Computed values

[r²SCAN] Ti2Ru3Al (P4/mmm), +3.6% biaxial strain in the (001) plane, other dimensions held: energy difference ΔE with respect to the unstrained lattice = 56.49 meV per atom, mean biaxial stress (tension positive) = 16.51 GPa
[SCAN+rVV10] SiO2 (silica) (P6322), +0.8% uniaxial strain along [0001]: V/N = 15.5 Å3/atom; vs lab value: unstrained SiO2 (P3221): volume 13.03 Å³/atom (diffraction)
[HSE] HfIr3 (Pm-3m), +2.25% shear strain between [001] and [110]: DOS within ~0.2 eV of E_F = 0.483 states/eV per atom, avg. Fermi velocity v_F = 6.144 10⁵ m/s, energy difference ΔE with respect to the unstrained lattice = 5.692 meV per atom, shear component of the stress tensor = 5.313 GPa
[r²SCAN] Li2BaSrSb2 (P-3m1), on the lattice of Li2BaCaSb2: calculated direct gap E_g,dir = 1.108 eV